Simulation summary

crystal & space group & system & theory & remark & result & measured \\
\hline
cubic Al$_2$LiPt & Fm-3m & - & r2SCAN & - & a 6.049 angstrom & a = 5.991 Å (diffraction) \\
wurtzite GaN co-doped with Be (12.5% of cation sites) and Sn (12.5% of cation sites) & - & zero pressure, one Ga$_{36}$Be$_6$Sn$_6$N$_{48}$ SQS & r²SCAN+rVV10 & not checked against measurements & lattice constant a 3.178 angstrom; c-axis lattice constant 5.159 angstrom & - \\
wurtzite-type GaN with lutetium substituted on 33.3% of the cation sites & - & (0001) layer biaxially strained by +3%, one Ga$_{32}$Lu$_{16}$N$_{48}$ quasirandom cell, no configurational averaging & r²SCAN+rVV10 & not checked against measurements & lattice constant a 3.459 angstrom; c-axis lattice constant 5.090 angstrom & - \\
orthorhombic MoNi$_3$ & Pmmn & axes labelled so that a is shorter than b & RPBE & - & a 4.2665 angstrom; cell length b 5.0722 angstrom; c lattice constant 4.4976 angstrom & a = 4.228, b = 5.064, c = 4.448 Å (diffraction, on the paper's own axes) \\
Ruddlesden-Popper Sr2TiO4 with 1 Hf for Ti in 4 formula units & - & stress-free, space group P4/m, the ideal Ruddlesden-Popper cell's axes a ≤ b & PBEsol & not checked against measurements & a 3.909 angstrom; b-axis length 3.909 angstrom; c lattice parameter 12.632 angstrom; V/f.u. 96.49 Å³; average cation–anion–cation bond angle between linked octahedra 171.5 degrees & - \\
rock salt Al0.83Sc0.17N with compensating vacancies on 4.17% of the cation sites and compensating vacancies on 4.17% of the N sites & - & zero pressure, one Al$_{38}$Sc$_8$N$_{46}$ SQS & r2SCAN & - & lattice constant a 4.142 angstrom & - \\
HfPdSi & Pnma & axes b < a < c & r2SCAN & - & a 6.571 angstrom; cell length b 3.868 angstrom; c lattice constant 7.563 angstrom & a = 6.57, b = 3.874, c = 7.565 Å (diffraction, on the paper's own axes) \\
wurtzite Al0.67Sc0.33N with Y on 16.7% of the cation sites & - & (0001) film at -2% biaxial strain, one quasi-random Al24Sc16Y8N48 cell & PBEsol & not checked against measurements & lattice constant a 3.344 angstrom; c-axis lattice constant 5.119 angstrom & - \\
perovskite KNbO3 & - & (001) film at +3% biaxial strain, space group Amm2, pseudocubic axes a ≤ b & r²SCAN+rVV10 & not checked against measurements & a 4.127 angstrom; b-axis length 4.127 angstrom; c lattice parameter 3.914 angstrom; V/f.u. 66.66 Å³; average cation–anion–cation bond angle between linked octahedra 169.0 degrees & - \\
Hf$_{0.5}$Zr$_{0.5}$O$_2$:Al (Pca2₁, 6.25% cation-site substitution, 1.56% of O sites vacant for charge balance) & - & (111) layer biaxially strained by +1%, one Hf$_{15}$Zr$_{15}$Al$_2$O$_{63}$ quasirandom cell, no configurational averaging & LDA & not checked against measurements & lattice constant a 5.205 angstrom; b-axis lattice constant 4.991 angstrom; c-axis lattice constant 5.010 angstrom & - \\
ZrAl3-type Pd3Tl & I4/mmm & - & r2SCAN & - & a 4.139 angstrom; c lattice constant 15.440 angstrom & a = 4.117, c = 15.274 Å (D023) \\
layered hexagonal (held flat) GaN with Li on 8.33% of the cation sites and Nb on 8.33% of the cation sites & - & stress-free, one quasi-random Ga40Li4Nb4N48 cell & r2SCAN & not checked against measurements & lattice constant a 3.333 angstrom; c-axis lattice constant 4.700 angstrom & - \\
wurtzite-type AlN with scandium substituted on 33.3% of the cation sites & - & (0001) layer biaxially strained by -1%, one Al$_{32}$Sc$_{16}$N$_{48}$ quasirandom cell, no configurational averaging & PBEsol & not checked against measurements & lattice constant a 3.236 angstrom; c-axis lattice constant 5.044 angstrom & - \\
tetragonal PdTa & P4/nmm & - & RPBE & - & a 3.331 angstrom; c lattice constant 6.147 angstrom & - \\
Sr$_3$Ti$_2$O$_7$ member of the Ruddlesden-Popper homologous series & - & (001) film coherently strained by 0% in plane, I4/mmm, undistorted RP cell frame with a ≤ b & r²SCAN+rVV10 & not checked against measurements & a 3.891 angstrom; b-axis length 3.891 angstrom; c lattice parameter 20.293 angstrom; V/f.u. 153.58 Å³; average cation–anion–cation bond angle between linked octahedra 178.6 degrees & - \\
layered hexagonal phase of GaN containing magnesium at 4.17% and zirconium at 4.17% of the cation sites, constrained to stay flat & - & zero pressure, one Ga$_{44}$Mg$_2$Zr$_2$N$_{48}$ SQS & r²SCAN+rVV10 & not checked against measurements & lattice constant a 3.331 angstrom; c-axis lattice constant 4.684 angstrom & - \\